Simulation summary

We ran DFT-PBEsol on Hf1 Pt1 Sn1 (F-43m, No. 216) and found that its lattice constant a is 6.311 Å. As measured, Hf1 Pt1 Sn1 (F-43m) has a = 6.31 Å (diffraction).
When α-Sr3(PO4)2 (R-3m) is calculated with HSEsol, the lattice constant a is 5.343 Å and the cell parameter along the c axis is 19.610 Å. In experiments on it, a = 5.39, c = 19.79 Å.
We ran SCAN on rock-salt LiCl and found that its lattice constant a is 5.104 Å. Measurements on it find a = 5.14 Å (rock-salt, 323 K, salt in PDMS foam, dry N2, partly dehydrated, in situ XRD).
When L12 ThRh3 is calculated with DFT-PBEsol, the lattice constant a is 4.071 Å. Experimentally, it has a = 4.148 Å (L1_2).
When Br2 Fe1 (P-3m1, No. 164) is calculated with revPBE+D3 (remark: D3 may have made this false), the lattice constant a is 3.679 Å and the cell parameter along the c axis is 6.091 Å. Experiment gives it a = 3.776 Å (CdI2-type).
When Ir1 Sn1 Zr1 (P-62c, No. 190) is calculated with vdW-DF2, the lattice constant a is 7.564 Å and the cell parameter along the c axis is 7.621 Å. As measured, Ir1 Sn1 Zr1 (P-62c) has a = 7.321, c = 7.322 Å (single crystal, single-crystal X-ray diffraction).
When CrF2 (P21/c) is calculated with HSEsol, the lattice constant a is 3.540 Å, the unit-cell edge length b is 4.654 Å, the cell parameter along the c axis is 5.481 Å and the angle β between lattice vectors a and c is 121.73 deg. As measured, it has a = 3.505 Å (diffraction cell quoted from ICSD 31827, on the paper's own axes).
We ran RPBE on HoAu3 (Pmmn) and found that its lattice constant a is 5.083 Å, its unit-cell edge length b is 6.270 Å and its cell parameter along the c axis is 5.181 Å. Measurements on it find a = 4.966, b = 6.06, c = 5.086 Å (diffraction, on the paper's own axes).
We ran vdW-DF3-opt2 on C15 ZrFe2 and found that its lattice constant a is 6.964 Å. Experiment gives it a = 7.075 Å (polycrystal, powder XRD).
We ran r2SCAN+D3 on PbVO2(SeO3)F (Pbca) and found that its lattice constant a is 8.101 Å, its unit-cell edge length b is 12.914 Å and its cell parameter along the c axis is 9.783 Å. When it is measured, a = 8.147, b = 13.026, c = 9.812 Å (293 K, diffraction, on the paper's own axes).
When zinc-blende BP (F-43m, No. 216) is calculated with r2SCAN-L, the lattice constant a is 4.540 Å. In the lab, it shows a = 4.538 Å.
When Bi4 Pb7 Se13 (C2/m, No. 12) is calculated with vdW-DF2, the lattice constant a is 14.782 Å, the unit-cell edge length b is 4.422 Å, the cell parameter along the c axis is 24.709 Å and the angle β between lattice vectors a and c is 96.95 deg. In experiments on Bi4 Pb7 Se13 (C2/m), a = 13.991, b = 4.262, c = 23.432 Å (300 K, on the paper's own axes).
When I4 Si1 (Pa-3, No. 205) is calculated with DFT-PBE, the lattice constant a is 13.120 Å. In the lab, it shows a = 12.01 Å (cubic).
We ran BEEF-vdW on Heusler Co2MnSn and found that its lattice constant a is 6.018 Å. When it is measured, a = 6 Å (L2_1 full Heusler).
When NaCl-type CaSe is calculated with revTPSS, the lattice constant a is 5.932 Å. Experimentally, it has a = 5.91 Å (host lattice for dilute Eu2+ doping).
We ran B3LYP on α-Ta5Si3 (I4/mcm, No. 140) and found that its lattice constant a is 6.570 Å and its cell parameter along the c axis is 12.000 Å. When it is measured, a = 6.517, c = 11.873 Å (diffraction).
We ran r2SCAN+D3 on half-Heusler LiCdP (F-43m, No. 216) and found that its lattice constant a is 6.045 Å. In the lab, it shows a = 6.087 Å (MgAgAs type).
When In2 Na2 S6 Si1 (Cc, No. 9) is calculated with vdW-DF-cx, the lattice constant a is 12.028 Å, the unit-cell edge length b is 7.838 Å, the cell parameter along the c axis is 12.189 Å and the angle β between lattice vectors a and c is 108.36 deg.
When B8 Ce15 N25 (R-3c, No. 167) is calculated with HSE06+D3, the lattice constant a is 14.042 Å and the cell parameter along the c axis is 20.753 Å. Measurements on it find a = 14.5, c = 21.155 Å (diffraction).
When Cl1 In1 S4 Sb2 (C2/m, No. 12) is calculated with AM05, the lattice constant a is 20.293 Å, the unit-cell edge length b is 3.842 Å, the cell parameter along the c axis is 11.823 Å and the angle β between lattice vectors a and c is 120.21 deg. Experimentally, Cl1 In1 S4 Sb2 (C2/m) has a = 19.877, b = 3.852, c = 11.484 Å (293 K, X-ray diffraction, on the paper's own axes).
When Ge1 P4 Rb4 S12 (C2/c, No. 15) is calculated with DFT (LDA), the lattice constant a is 11.693 Å, the unit-cell edge length b is 7.817 Å, the cell parameter along the c axis is 22.989 Å and the angle β between lattice vectors a and c is 99.09 deg.
When defect chalcopyrite ZnGa2S4 (I-4, No. 82) is calculated with MS2, the lattice constant a is 5.309 Å and the cell parameter along the c axis is 10.401 Å. Experimentally, it has a = 5.274, c = 10.44 Å (thiogallate).
We ran BLYP on NaCl-type KBr and found that its lattice constant a is 6.816 Å. As measured, it has a = 6.6 Å (NaCl type, 298 K).
We ran DFT (LDA) on L10 FePt (P4/mmm) and found that its lattice constant a is 2.678 Å and its cell parameter along the c axis is 3.598 Å. When FePt (P4/mmm) is measured, a = 2.722, c = 3.7 Å (diffraction).
We ran r2SCAN0 on Nb1 O6 Sr2 Yb1 (P21/c, No. 14) and found that its lattice constant a is 5.759 Å, its unit-cell edge length b is 5.810 Å, its cell parameter along the c axis is 9.971 Å and its angle β between lattice vectors a and c is 125.09 deg. In experiments on it, a = 5.79, b = 5.817 Å (295 K, neutron powder diffraction, on the paper's own axes).
We ran vdW-DF-cx on CsCl-type TmCd (Pm-3m, No. 221) and found that its lattice constant a is 3.636 Å. Measurements on TmCd (Pm-3m) find a = 3.645 Å (diffraction).
We ran rev-vdW-DF2 on B2 Co3 Lu1 (P6/mmm, No. 191) and found that its lattice constant a is 4.913 Å and its cell parameter along the c axis is 3.011 Å. Experimentally, it has a = 4.959, c = 3.035 Å (298 K).
When beta-NaFeO2-type ZnGeN2 is calculated with HSE06+D3, the lattice constant a is 5.409 Å, the unit-cell edge length b is 6.385 Å and the cell parameter along the c axis is 5.144 Å. Measurements on it find a = 5.467, b = 6.446, c = 5.191 Å (powder XRD, on the paper's own axes).
When Hf1 Mo2 (Fd-3m, No. 227) is calculated with OFR2, the lattice constant a is 7.507 Å. Measurements on it find a = 7.56 Å (C15 Cu2Mg type).
When ilmenite-type CoTiO3 is calculated with HSEsol, the lattice constant a is 5.016 Å and the cell parameter along the c axis is 13.736 Å. Experiment gives it a = 5.066, c = 13.918 Å (ilmenite type, 298 K, X-ray diffraction).
We ran LAK on LiOH (P4/nmm) and found that its lattice constant a is 3.522 Å and its cell parameter along the c axis is 4.229 Å. In experiments on LiOH (P4/nmm), a = 3.55, c = 4.33 Å (PH4I type (B10)).
When cotunnite-type CaH2 (Pnma, No. 62) is calculated with rev-vdW-DF2, the lattice constant a is 5.850 Å, the unit-cell edge length b is 3.539 Å and the cell parameter along the c axis is 6.733 Å. In experiments on it, a = 5.925, b = 3.581, c = 6.776 Å (diffraction, on the paper's own axes).